We ran vdW-DF-C09 on Zr4AgGa in I422 and found that its DOS within ~0.2 eV of E_F is 1.099 states/eV per atom.
We ran rVV10 on N2Te3O2 in C2/c, No. 15 and found that its volumetric mass density is 5.665 g cm⁻³, its mean nearest-neighbour (NN) spacing is 1.992 Å, its lattice constant a is 19.46 Å, its lattice parameter b is 3.838 Å, its c is 6.957 Å and its angle between the a and c axes of the conventional cell is 92.20 °.
When SrBePH in P3m1 is calculated with TASK, the electron effective mass is 0.53 m₀.
When Mo3Ge4Si2 in C222, No. 21 (lattice fixed to that of Ta3Ge4Si2) is calculated with hybrid DFT (HSE06), the calculated direct band gap is 0.699 eV.
We ran DFT (r2SCAN) on MgSiAsP in I212121 and found that its electron effective mass is 0.35 m₀.
We ran hybrid DFT (HSE06) on CaTiF6 (calcium fluorotitanate) in Fm-3m, No. 225 and found that its calculated direct band gap is 7.048 eV.
When SnPb3SeTe3 in R3m, No. 160 is calculated with DFT (PBEsol), the volumetric mass density is 7.914 g cm⁻³, the mean nearest-neighbour (NN) spacing is 3.132 Å, the lattice constant a is 4.468 Å, the c is 43.78 Å and the d_avg (Pb site to first-shell neighbours) is 3.155 Å.
We ran PET-OMAD-S (machine-learned potential) on ordered PbS0.75Se0.25 in R3m, No. 160 (remark: without LO-TO splitting) and found that its highest-frequency Γ mode without LO–TO splitting is 227 1/cm.
When KLaSe2 in P-3m1, No. 164 is calculated with DFT-LDA, the electron effective mass is 0.84 m₀.
We ran MACE-MPA-0 (machine-learned potential) on SrPd2In in R-3m, No. 166 (remark: without LO-TO splitting) and found that its highest-frequency Γ mode without LO–TO splitting is 164 1/cm.
When CaZnO2 in Cmcm, No. 63 is calculated with DFT-LDA, the formation energy per atom is -2.58 eV/atom.
When ordered Hg0.75Zn0.25Se0.5Te0.5 in R3m, No. 160 is calculated with PET-OMat-S (machine-learned potential), the B_0 is 39 GPa.
When Sr2Cr3As2O2 in I-4m2 (at 8 GPa) is calculated with hybrid DFT (HSE06), the DOS within ~0.2 eV of E_F is 0.184 states/eV per atom, the spin polarization near the Fermi level is 4.35 % and the largest atomic spin magnetic moment is 3.594 μB. As measured, Sr2Cr3As2O2 (I4/mmm) at ambient pressure has an ordered moment of 3.34 μB (for Cr, neutron powder diffraction).
When Sr3Ti2SnO9 in P-3m1, No. 164 is calculated with rigid-ion Morse (force field), the Hill shear modulus is 93.83 GPa, the isotropic Young's modulus in the Voigt–Reuss–Hill (VRH) scheme is 236.3 GPa, the elastic stiffness coefficient c11 is 299.1 GPa, the elastic stiffness coefficient c12 is 102.7 GPa, the elastic stiffness coefficient c13 is 89.58 GPa and the elastic stiffness coefficient c33 is 312.2 GPa.
We ran DD-r2SCANH on epsilon-indium sulphide ((10-10) plane strained biaxially by +1%, remaining dimensions unchanged) and found that its calculated direct band gap is 1.808 eV. As measured, unstrained In2S3 (β, I41/amd) has a smallest direct gap of 2.0 eV (300 K, optical).
We ran optB88-vdW on ordered Ge0.8Sn0.2 in R3m, No. 160 and found that its cell volume per atom is 27.0 Å^3/atom.